{"compound": "MoRuN₂", "space_group": "P6₃/mmc", "method": "WC", "remark": "doubtful: it includes the strain energy of another functional's geometry", "ΔHf [eV/atom]": -0.07}
{"compound": "WC-type MoN", "space_group": "P-6m2", "method": "PBE+D3(BJ)", "atomic volume [Å^3/atom]": 10.0, "experimental value": "MoN (P63mc): volume = 10.01 Å³/atom (diffraction)"}